{"formula": "trigonal B2AlP2As", "sg": "P3m1, no. 156", "xc": "MACE-MPA-0 (machine-learned potential)", "remark": "doubtful: it relaxed to a cell whose proportions differ from the given one's by over 8%", "bulk modulus B0 [GPa]": 92}
{"formula": "AlPb3", "sg": "Pm-3m", "xc": "PET-OMAD-S (machine-learned potential)", "bulk modulus B0 [GPa]": 43}
{"formula": "cubic HgF2", "sg": "Fm-3m, no. 225", "xc": "DFT-PBEsol", "bulk modulus B0 [GPa]": 102, "observed": "bulk modulus = 94.4 GPa (powder, high-pressure X-ray diffraction)"}
{"formula": "tetragonal MgZnS2", "sg": "P-4m2, no. 115", "xc": "PET-OMAD-S (machine-learned potential)", "bulk modulus B0 [GPa]": 65}
{"formula": "cubic AuAlGa", "sg": "F-43m, no. 216", "xc": "DFT-PBEsol", "bulk modulus B0 [GPa]": 107}
{"formula": "tetragonal GaIn2As2Sb", "sg": "I-4m2, no. 119", "xc": "DFT-PBEsol", "bulk modulus B0 [GPa]": 53}
{"formula": "α-MoB2", "sg": "P6/mmm", "case": "at 15 GPa", "xc": "PET-OMAD-S (machine-learned potential)", "bulk modulus B0 [GPa]": 336, "observed": "MoB2 (P6/mmm): bulk modulus = 317 GPa (powder, synchrotron XRD in a diamond anvil cell to 32.1 GPa)"}
{"formula": "trigonal InBPSb", "sg": "P3m1, no. 156", "xc": "PET-MAD-S 1.6 (machine-learned potential)", "bulk modulus B0 [GPa]": 76}
{"formula": "MgCdSe2", "sg": "R-3m", "xc": "PET-OMAD-S (machine-learned potential)", "bulk modulus B0 [GPa]": 66}
{"formula": "cubic IrAsSe", "sg": "P213, no. 198", "xc": "PET-OMAD-S (machine-learned potential)", "bulk modulus B0 [GPa]": 155}
{"formula": "cubic TiCuAl", "sg": "F-43m, no. 216", "xc": "DFT-r2SCAN", "bulk modulus B0 [GPa]": 119}
{"formula": "half-Heusler HfNiSn", "sg": "F-43m", "xc": "PET-OMAD-S (machine-learned potential)", "bulk modulus B0 [GPa]": 123}
{"formula": "c-BN", "case": "+2.4% uniaxial strain along [001]", "xc": "DFT-PBEsol", "bulk modulus B0 [GPa]": 364, "observed": "unstrained BN (zinc blende, F-43m): bulk modulus = 400 GPa (300 K)"}
{"formula": "zinc-blende GaP", "case": "-1.2% biaxial strain in the (001) plane", "xc": "DFT-PBEsol", "bulk modulus B0 [GPa]": 90, "observed": "unstrained GaP (F-43m): bulk modulus = 88.3 GPa"}
{"formula": "cubic GaSb", "xc": "DFT-PBEsol", "bulk modulus B0 [GPa]": 52, "observed": "bulk modulus = 56 GPa (polycrystal, 298 K)"}
{"formula": "MnP-type PtSi", "xc": "DFT-PBEsol", "bulk modulus B0 [GPa]": 197}
{"formula": "rhombohedral TiTaSi2", "sg": "R-3m, no. 166", "xc": "DFT-PBEsol", "bulk modulus B0 [GPa]": 144}
{"formula": "W7Ta", "sg": "Pm-3", "xc": "DFT-PBEsol", "bulk modulus B0 [GPa]": 301}
{"formula": "hexagonal NiAl", "sg": "P-6m2, no. 187", "xc": "DFT-PBEsol", "bulk modulus B0 [GPa]": 157, "observed": "NiAl (Pm-3m): bulk modulus = 158 GPa"}
{"formula": "NiAs-type ScTe", "xc": "DFT-r2SCAN", "bulk modulus B0 [GPa]": 67}
{"formula": "tetragonal WHfSi", "sg": "I4mm, no. 107", "xc": "MACE-MPA-0 (machine-learned potential)", "bulk modulus B0 [GPa]": 174}
{"formula": "wurtzite ZnO", "sg": "P63mc, no. 186", "case": "at 8 GPa", "xc": "PET-OMAD-S (machine-learned potential)", "bulk modulus B0 [GPa]": 180, "observed": "ZnO (P63mc) at ambient pressure: bulk modulus = 139.4 GPa (adiabatic)"}
{"formula": "IrRhAl2", "sg": "P3m1", "xc": "DFT-r2SCAN", "bulk modulus B0 [GPa]": 176}
{"formula": "face-centered cubic Ir", "case": "at 8 GPa", "xc": "PET-OMAD-S (machine-learned potential)", "bulk modulus B0 [GPa]": 419, "observed": "Ir (Fm-3m) at ambient pressure: bulk modulus = 364 GPa"}
{"formula": "tetragonal CaNi2P2", "sg": "I4/mmm, no. 139", "xc": "DFT-PBEsol", "bulk modulus B0 [GPa]": 131}
{"formula": "trigonal BaAlSiH", "sg": "P3m1, no. 156", "xc": "DFT-PBEsol", "bulk modulus B0 [GPa]": 54}
{"formula": "CaPbTe2", "sg": "P4/mmm", "xc": "PET-OMAD-S (machine-learned potential)", "bulk modulus B0 [GPa]": 41}
{"formula": "trigonal Al2InN3", "sg": "P-3m1, no. 164", "xc": "DFT-PBEsol", "bulk modulus B0 [GPa]": 229}
{"formula": "AlB2N2P", "sg": "I-4m2", "xc": "SevenNet-0 (machine-learned potential)", "remark": "doubtful: it relaxed to a cell whose proportions differ from the given one's by over 8%", "bulk modulus B0 [GPa]": 194}
{"formula": "half-Heusler MgCuSb", "xc": "PET-OMAD-S (machine-learned potential)", "bulk modulus B0 [GPa]": 68}
{"formula": "NiCuAl2", "sg": "P4/mmm", "xc": "DFT (LDA)", "bulk modulus B0 [GPa]": 174}
{"formula": "cubic Rb3NaBr4", "sg": "Pm-3m, no. 221", "xc": "PET-OMAD-S (machine-learned potential)", "bulk modulus B0 [GPa]": 15}